Calculated properties

Task: estimate the hybrid DFT (HSE06) result for VPt (No. 123) (+1% uniaxial strain along [001]).
Answer: theoretical bandgap 0.00 eV

Q: What does r²SCAN+D3(BJ)-ATM give for La4Se3O4 (No. 38)?
A: The theoretical bandgap is 1.64 eV.
In experiments on it, the band gap is 1.9 eV (powder, diffuse reflectance).

Q: What does DFT (r2SCAN) give for BaSrTe2 (No. 166) (-1.5% uniaxial strain along [11-20])?
A: The theoretical bandgap is 1.99 eV.

Q: What does hybrid DFT (HSE06) give for MnPtO3 (R-3)?
A: The theoretical bandgap is 2.72 eV.

Task: estimate the LAK result for lanthanum oxide bromide (No. 129).
Answer: theoretical bandgap 4.55 eV
Experiment gives LaOBr (P4/nmm) an optical gap of 5.35 eV (powder, diffuse reflectance edge).

Task: estimate the hybrid DFT (HSE06) result for PbSnS3 (No. 12) (on the lattice of BaSnS3).
Answer: theoretical bandgap 1.34 eV
In experiments on unstrained PbSnS3 (orthorhombic, Pnma), the band gap is 1.05 eV.

Q: What does hybrid DFT (HSE06) give for Zr2TiGeO8 (No. 44)?
A: The theoretical bandgap is 3.81 eV.

Task: estimate the DD-RSH-CAM result for YAlIn2F8 (P-1).
Answer: theoretical bandgap 4.55 eV

Task: estimate the HISS result for ZrMo3N2 (No. 38).
Answer: theoretical bandgap 0.00 eV

Task: estimate the hybrid DFT (HSE06) result for gallium orthoarsenate (No. 82).
Answer: theoretical bandgap 5.46 eV

Q: What does PBE0 give for Al2SbAs (No. 115) (3 + 3 superlattice)?
A: The theoretical bandgap is 2.24 eV.

Q: What does hybrid DFT (HSE06) give for LiScPb2O6 (No. 146) (-0.8% uniaxial strain along [11-20])?
A: The theoretical bandgap is 2.27 eV.

Q: What does HISS+SOC give for barium selenate (No. 141)?
A: The theoretical bandgap is 7.01 eV.

Q: What does DFT (LDA) give for HfTi4S4Se6 (No. 156)?
A: The theoretical bandgap is 0.00 eV.

Q: What does DFT (r2SCAN) give for Fe2CoGe (No. 123) (+0.5% biaxial strain in the (100) plane)?
A: The theoretical bandgap is 0.00 eV.

Q: What does HISS+SOC give for stannite Cu2HgSiTe4 (No. 121) (+1% biaxial strain in the (110) plane)?
A: The theoretical bandgap is 0.86 eV.

Task: estimate the optB88-vdW+U result for ZnIn2Se4 (P-42m) (-1% biaxial strain in the (001) plane).
Answer: theoretical bandgap 0.84 eV
When unstrained ZnIn2Se4 (phase not stated) is measured, the band gap is 1.82 eV (one of three discrepant reported values).

Task: estimate the DFT-PBEsol result for zinc aluminum telluride (No. 111).
Answer: theoretical bandgap 1.46 eV

Task: estimate the DFT (r2SCAN) result for 2H-SiGe (+1.2% shear strain between [11-20] and [0001]).
Answer: theoretical bandgap 0.65 eV
As measured, Si0.5Ge0.5 (alloy, amorphous) has an optical gap of 1.43 eV (film, hydrogenated a-Si,Ge:H, about 50 at.% Ge, magnetron sputtered, Tauc plot).

Q: What does hybrid DFT (HSE06) give for Mg2Zn5Se2Te5 (No. 160)?
A: The theoretical bandgap is 1.53 eV.

Task: estimate the DFT (LDA) result for ScInSe2 (No. 194) (-1% biaxial strain in the (0001) plane) (remark: doubtful: the gap is so narrow that the bands may be crossed or inverted).
Answer: theoretical bandgap 0.12 eV

Task: estimate the optB88-vdW result for HfSeH2 (No. 166) (-1% biaxial strain in the (0001) plane).
Answer: theoretical bandgap 0.54 eV

Q: What does vdW-DF give for InAl4N5 (No. 166)?
A: The theoretical bandgap is 2.96 eV.
In the lab, Al0.8In0.2N (alloy, P63mc) shows a band gap of 4.44 eV (film, in the basal plane, 300 K, spectroscopic ellipsometry).

Q: What does DFT (r2SCAN) give for ScAuO2 (No. 166)?
A: The theoretical bandgap is 2.21 eV.